[PBEsol] cubic PbSnHfTiO6 (space group F-43m, #216), pressurized to 6 GPa: average volume per atom = 12.5 A^3/atom
[LDA] layered Li2MnO3: unit-cell parameter a = 4.832 angstrom, unit-cell edge length b = 8.356 angstrom, unit-cell parameter c = 4.905 angstrom, D_calc = 4.154 g/cm³, avg. NN distance rNN = 1.914 angstrom, conventional unit cell angle β = 109.4 degrees; vs expt.: a = 4.938, b = 8.542, c = 5.032 Å (synchrotron powder XRD, on the paper's own axes), density = 3.9 g/cm³ (monoclinic)